Task: estimate the WC result for the (11-20) surface of Al5PAs4 (R3m) (4.0 Å film) (remark: doubtful: it includes the strain energy of another functional's geometry).
Answer: surface energy 0.67 J/m²

Task: estimate the r2SCAN meta-GGA result for NiCoPt2Lu4Sb4 (R3m) (remark: doubtful: it includes the strain energy of another functional's geometry).
Answer: energy of mixing from Lu2PtNiSb2 and Lu2PtCoSb2 in the R3m structure -2.356 meV/atom

Task: estimate the r2SCAN meta-GGA result for SiGe3 (P3m1) (remark: doubtful: it includes the strain energy of another functional's geometry).
Answer: energy of formation 0.04 eV per atom

Q: What does DFT (PBE) give for MgSiN2 (P3m1)?
A: The calculated smallest direct gap is 1.456 eV.
Experimentally, MgSiN2 (Pna21) has a smallest direct gap of 6.35 eV (film, optical transmittance).